With r²SCAN+rVV10, we obtain for (C6H8ON5)(NO3) in P-1 a volume of 8.8 Å³/atom. Measurements on (C6H8ON5)(NO3) (P-1) find a volume of 9.16 Å³/atom (150 K, diffraction).